Computed values

According to DFT (LDA), Ge1 N2 Zn1 (R-3m, #166) has a calculated direct band gap of 1.044 eV. In experiments on Ge1 N2 Zn1 (Pna21), the band gap is 3.2 eV (powder, diffuse reflectance at room temperature).

According to rVV10, Al3 B4 N7 (Cm, #8) (at 6 GPa) has a conduction-band effective mass of 0.58 m0.